DFT results

We ran r²SCAN on hexagonal Li$_4$Al$_3$NbO$_8$ [P6$_3$/mmc, #194] and found that its incompressibility is 156 GPa.
We ran r2SCAN+U on cubic MgWO$_4$ (magnesium tungstate) [F$\bar{4}$3m, #216] and found that its incompressibility is 58 GPa. Measurements on MgWO4 (wolframite, P2/c) find a bulk modulus of 160 GPa (powder, high-pressure x-ray diffraction).
When orthorhombic LiSi$_2$As$_3$ [Cmc2$_1$, #36] is calculated with r²SCAN, the incompressibility is 56 GPa.
We ran r²SCAN on trigonal KZr$_2$SbSe$_6$ [P$\bar{3}$1m, #162] and found that its incompressibility is 22 GPa.
We ran r²SCAN on Nb6SiSb [Pm-3] and found that its incompressibility is 184 GPa.
We ran r²SCAN on orthorhombic IrSi$_3$As$_3$ [Pmn2$_1$, #31] and found that its incompressibility is 114 GPa.
We ran r²SCAN on orthorhombic YRuBe$_2$B$_2$ [Pbam, #55] and found that its incompressibility is 170 GPa.
When tetragonal AgMnSe$_2$ [I$\bar{4}$2d, #122] is calculated with r²SCAN, the incompressibility is 54 GPa.
When Ca3Co2O7 [Cmc21] is calculated with r²SCAN, the incompressibility is 158 GPa.
When MgAl3NOF12 [Cm] is calculated with r2SCAN+rVV10, the incompressibility is 69 GPa.
We ran r2SCAN+rVV10 on trigonal KAu$_3$SnSi$_2$Te$_6$ [P312, #149] and found that its incompressibility is 26 GPa.
When tetragonal CoNi$_2$Ga$_7$ [I4/mmm, #139] is calculated with r²SCAN, the incompressibility is 120 GPa.
We ran r²SCAN on Ag₂AuCrS₄ [Pbam] and found that its incompressibility is 58 GPa.
When monoclinic BeB$_4$S$_7$ [C2, #5] is calculated with r²SCAN, the incompressibility is 95 GPa.
We ran r²SCAN on orthorhombic CdAsP [I2$_1$2$_1$2$_1$, #24] and found that its incompressibility is 48 GPa.
We ran r²SCAN on tetragonal TaW$_2$ [I4/mmm, #139] and found that its incompressibility is 280 GPa.
When monoclinic Ca$_3$V$_2$O$_8$ (calcium orthovanadate) [C2/c, #15] is calculated with r2SCAN+U, the incompressibility is 87 GPa. In the lab, Ca3V2O8 (trigonal whitlockite-related, R3c) shows a bulk modulus of 69 GPa (296 K, high-pressure synchrotron powder XRD).
When rhombohedral MgAlAsSe [R3m, #160] is calculated with r2SCAN+rVV10, the incompressibility is 63 GPa.
We ran r²SCAN on BaSn2(OH)6 [R-3] and found that its incompressibility is 15 GPa.
When rhombohedral AgBiTeSe [R3m, #160] is calculated with PBEsol, the incompressibility is 64 GPa.
When Ag3HgVO4 [R3m] is calculated with r²SCAN, the incompressibility is 76 GPa.
When orthorhombic NaW$_3$O$_8$ [Amm2, #38] is calculated with r²SCAN, the incompressibility is 216 GPa.
When orthorhombic NaLi$_2$PO$_4$ [Pmn2$_1$, #31] is calculated with r²SCAN, the incompressibility is 68 GPa.
We ran r²SCAN on hexagonal WOsB$_4$ [P$\bar{6}$m2, #187] and found that its incompressibility is 335 GPa.
We ran r²SCAN on RuCuZn4 [Amm2] and found that its incompressibility is 139 GPa.
When monoclinic Co4Al13 [C2/m] is calculated with r²SCAN, the incompressibility is 132 GPa.
We ran r2SCAN+U on natrotantite (Na$_2$Ta$_4$O$_{11}$) (spin-unpolarized) and found that its incompressibility is 166 GPa.
When cubic Co$_5$Pt$_4$ [Fm$\bar{3}$m, #225] is calculated with r²SCAN, the incompressibility is 226 GPa.
We ran r2SCAN+rVV10 on tetragonal Al$_2$Te$_5$ [I4/m, #87] and found that its incompressibility is 23 GPa.
When TaWC [P31m] is calculated with r²SCAN, the incompressibility is 319 GPa.
When cubic HfPdGe [F$\bar{4}$3m, #216] is calculated with r²SCAN, the incompressibility is 149 GPa.
When Mn2TiO6 [P42/mnm] is calculated with r2SCAN+U, the incompressibility is 241 GPa.